compound, symmetry, measured, functional, atomic volume [Å³/atom]
HgF2, P3m1, HgF2 (Fm-3m): volume = 14.17 Å³/atom (diffraction), rVV10, 14.8